{"formula": "rubidium dibromoiodate", "sg": "R3̄m", "xc": "r2SCAN meta-GGA", "unit cell dimension a [Å]": 6.403, "c-axis length [Å]": 12.94, "density ρ [g cm⁻³]": 4.037, "average nearest-neighbor distance [Å]": 2.972, "average nearest-neighbor distance for bromine atoms [Å]": 2.716, "lab value": "RbIBr2 (phase not stated): density 3.84 g/cm³"}
{"formula": "Pd₄Nb", "sg": "I4/m", "case": "-1% biaxial strain in the (001) plane", "xc": "r2SCAN meta-GGA", "unit cell dimension a [Å]": 6.232, "c-axis length [Å]": 3.899, "density ρ [g cm⁻³]": 11.37, "average nearest-neighbor distance [Å]": 2.759, "minimum distance from Nb to its nearest neighbors [Å]": 2.762, "longest Nb–neighbour distance in the first coordination sphere [Å]": 2.790}
{"formula": "Pb2CdSnSe4", "sg": "P2/m", "xc": "r2SCAN meta-GGA", "unit cell dimension a [Å]": 7.350, "b-axis lattice constant [Å]": 4.250, "c-axis length [Å]": 7.394, "density ρ [g cm⁻³]": 7.331, "average nearest-neighbor distance [Å]": 2.959, "conventional unit-cell parameter β [deg]": 109.5}
{"formula": "MoTa₂Ti₂", "sg": "P1̄", "xc": "r2SCAN meta-GGA", "unit cell dimension a [Å]": 3.208, "b-axis lattice constant [Å]": 5.391, "c-axis length [Å]": 5.406, "density ρ [g cm⁻³]": 10.78, "average nearest-neighbor distance [Å]": 2.705, "average bond length from Mo to its 8 closest atoms [Å]": 2.708}
{"formula": "CdMg₂CaO₄", "sg": "Cmmm", "case": "+3% biaxial strain in the (001) plane", "xc": "r2SCAN meta-GGA", "unit cell dimension a [Å]": 6.577, "b-axis lattice constant [Å]": 9.347, "c-axis length [Å]": 3.165, "density ρ [g cm⁻³]": 4.526, "average nearest-neighbor distance [Å]": 2.281, "minimum distance from Mg to its nearest neighbors [Å]": 2.282}
{"formula": "InGa4P2As3", "sg": "I-4m2", "xc": "r2SCAN meta-GGA", "unit cell dimension a [Å]": 4.005, "c-axis length [Å]": 28.43, "density ρ [g cm⁻³]": 4.955, "average nearest-neighbor distance [Å]": 2.435}
{"formula": "BiSbSe₃", "sg": "Pmn2₁", "xc": "r2SCAN+D3(BJ)", "unit cell dimension a [Å]": 4.052, "b-axis lattice constant [Å]": 12.06, "c-axis length [Å]": 11.52, "density ρ [g cm⁻³]": 6.698, "average nearest-neighbor distance [Å]": 2.699}
{"formula": "Ag₃O", "sg": "P3̄1m", "xc": "r2SCAN meta-GGA", "unit cell dimension a [Å]": 5.324, "c-axis length [Å]": 4.969, "density ρ [g cm⁻³]": 9.247, "average nearest-neighbor distance [Å]": 2.302, "average bond length from Ag to its 2 closest atoms [Å]": 2.302, "lab value": "a = 5.318, c = 4.951 Å"}
{"formula": "TlCsO₂", "sg": "R3̄m", "case": "-1.5% biaxial strain in the (0001) plane", "xc": "r2SCAN meta-GGA", "unit cell dimension a [Å]": 3.498, "c-axis length [Å]": 20.30, "density ρ [g cm⁻³]": 8.551, "average nearest-neighbor distance [Å]": 2.499, "minimum distance from Tl to its nearest neighbors [Å]": 2.334, "longest Tl–neighbour distance in the first coordination sphere [Å]": 2.334, "lab value": "unstrained TlCsO2 (α-NaFeO2 type, R-3m): a = 3.39, c = 20.8 Å"}
{"formula": "Cd₃Hg₂S₄Se", "sg": "R3m", "case": "+1% biaxial strain in the (0001) plane", "xc": "r2SCAN meta-GGA", "unit cell dimension a [Å]": 4.251, "c-axis length [Å]": 50.99, "density ρ [g cm⁻³]": 5.905, "average nearest-neighbor distance [Å]": 2.573, "minimum distance from Hg to its nearest neighbors [Å]": 2.565, "longest Hg–neighbour distance in the first coordination sphere [Å]": 2.644}
{"formula": "In₅Sb₃Se₃", "sg": "Pmm2", "xc": "r2SCAN meta-GGA", "unit cell dimension a [Å]": 4.450, "b-axis lattice constant [Å]": 13.28, "c-axis length [Å]": 6.381, "density ρ [g cm⁻³]": 5.178, "average nearest-neighbor distance [Å]": 2.665}
{"formula": "wurtzite zinc monoselenide", "sg": "P6₃mc", "case": "+1% biaxial strain in the (11-20) plane", "xc": "r2SCAN meta-GGA", "unit cell dimension a [Å]": 4.021, "c-axis length [Å]": 6.639, "density ρ [g cm⁻³]": 5.204, "average nearest-neighbor distance [Å]": 2.459, "minimum distance from Se to its nearest neighbors [Å]": 2.459, "longest Se–neighbour distance in the first coordination sphere [Å]": 2.473, "lab value": "unstrained ZnSe (wurtzite, P63mc): a = 3.996 Å (298 K, metastable phase), density 5.28 g/cm³"}
{"formula": "WSTe", "sg": "R3m", "xc": "r2SCAN+D3(BJ)", "unit cell dimension a [Å]": 3.345, "c-axis length [Å]": 40.06, "density ρ [g cm⁻³]": 8.815, "average nearest-neighbor distance [Å]": 2.521, "minimum distance from Te to its nearest neighbors [Å]": 2.704, "longest Te–neighbour distance in the first coordination sphere [Å]": 2.706}
{"formula": "Cd₂Cu₄SiGeS₈", "sg": "Pm", "xc": "HSE06 hybrid DFT", "unit cell dimension a [Å]": 6.296, "b-axis lattice constant [Å]": 7.689, "c-axis length [Å]": 6.548, "density ρ [g cm⁻³]": 4.380, "average nearest-neighbor distance [Å]": 2.263, "conventional unit-cell parameter β [deg]": 90.08}
{"formula": "Cu₂NiRh", "sg": "Pmm2", "xc": "r2SCAN meta-GGA", "unit cell dimension a [Å]": 2.603, "b-axis lattice constant [Å]": 3.555, "c-axis length [Å]": 5.171, "density ρ [g cm⁻³]": 10.02, "average nearest-neighbor distance [Å]": 2.521, "average bond length from Rh to its 12 closest atoms [Å]": 2.577}
{"formula": "magnesium boronitride", "sg": "P6₃/mmc", "case": "-0.75% biaxial strain in the (0001) plane", "xc": "HSE06 hybrid DFT", "unit cell dimension a [Å]": 3.507, "c-axis length [Å]": 16.07, "density ρ [g cm⁻³]": 2.439, "average nearest-neighbor distance [Å]": 1.734, "minimum distance from N to its nearest neighbors [Å]": 1.336, "longest N–neighbour distance in the first coordination sphere [Å]": 2.042, "lab value": "Mg3BN3 (hexagonal, Mg3BN3(I), low-pressure phase, P63/mmc): density 2.4 g/cm³ (calculated from lattice parameters); unstrained Mg3BN3 (P63/mmc): a = 3.545, c = 16.035 Å (diffraction)"}
{"formula": "Ti2Ni", "sg": "I4/mmm", "case": "-1.2% biaxial strain in the (001) plane", "xc": "r2SCAN meta-GGA", "unit cell dimension a [Å]": 2.956, "c-axis length [Å]": 9.839, "density ρ [g cm⁻³]": 5.965, "average nearest-neighbor distance [Å]": 2.599, "minimum distance from Ti to its nearest neighbors [Å]": 2.599, "longest Ti–neighbour distance in the first coordination sphere [Å]": 3.376}
{"formula": "InAu₂Hf", "sg": "P4/mmm", "xc": "r2SCAN meta-GGA", "unit cell dimension a [Å]": 3.242, "c-axis length [Å]": 7.447, "density ρ [g cm⁻³]": 14.57, "average nearest-neighbor distance [Å]": 2.928}
{"formula": "monobromosilane", "sg": "Cmc2₁", "case": "at 4 GPa", "xc": "HSE06+D3", "unit cell dimension a [Å]": 6.513, "b-axis lattice constant [Å]": 5.228, "c-axis length [Å]": 8.075, "density ρ [g cm⁻³]": 2.682, "average nearest-neighbor distance [Å]": 1.619, "minimum distance from Br to its nearest neighbors [Å]": 2.239}
{"formula": "AlB3N4", "sg": "P-43m", "case": "-3% uniaxial strain along [111]", "xc": "r2SCAN meta-GGA", "unit cell dimension a [Å]": 3.797, "density ρ [g cm⁻³]": 3.504, "average nearest-neighbor distance [Å]": 1.602, "minimum distance from N to its nearest neighbors [Å]": 1.574, "longest N–neighbour distance in the first coordination sphere [Å]": 1.768, "average lateral strain [%]": 0.457}
{"formula": "2H-CuScO₂", "case": "at 2.5 GPa", "xc": "r2SCAN meta-GGA", "unit cell dimension a [Å]": 3.201, "c-axis length [Å]": 11.37, "density ρ [g cm⁻³]": 4.625, "average nearest-neighbor distance [Å]": 1.894, "minimum distance from Sc to its nearest neighbors [Å]": 2.111, "longest Sc–neighbour distance in the first coordination sphere [Å]": 2.111, "lab value": "CuScO2 (P63/mmc) at ambient pressure: a = 3.219, c = 11.404 Å (300 K, diffraction)"}
{"formula": "K₄H₂ClBr", "sg": "P2/m", "case": "+1.5% biaxial strain in the (001) plane", "xc": "HSE06 hybrid DFT", "unit cell dimension a [Å]": 7.621, "b-axis lattice constant [Å]": 4.397, "c-axis length [Å]": 7.501, "density ρ [g cm⁻³]": 1.922, "average nearest-neighbor distance [Å]": 3.028, "minimum distance from K to its nearest neighbors [Å]": 2.961}
{"formula": "half-Heusler NiTiGe", "xc": "GGA-PBEsol", "unit cell dimension a [Å]": 5.592, "density ρ [g cm⁻³]": 6.808, "average nearest-neighbor distance [Å]": 2.421, "average bond length from Ni to its 8 closest atoms [Å]": 2.421, "lab value": "NiTiGe (NiTiSi type, Pnma): density 7.11 g/cm³ (293 K, X-ray density, X-ray diffraction)"}
{"formula": "BiSbSTe2", "sg": "C2/m", "xc": "r2SCAN+D3(BJ)", "unit cell dimension a [Å]": 20.43, "b-axis lattice constant [Å]": 4.225, "c-axis length [Å]": 7.270, "density ρ [g cm⁻³]": 6.580, "average nearest-neighbor distance [Å]": 2.828, "conventional unit-cell parameter β [deg]": 96.05}